Calculated properties

r²SCAN+D4 run on cesium silver vanadium sulfide Cs2AgVS4 (Fddd, #70) finished: a = 5.828 Å, b-axis lattice constant = 14.034 Å, lattice constant c = 24.207 Å; vs lab value: a = 5.846, b = 13.943, c = 24.241 Å (on the paper's own axes)
rev-vdW-DF2 run on antifluorite magnesium stannide finished: a = 6.778 Å; vs lab value: a = 6.763 Å (fluorite type)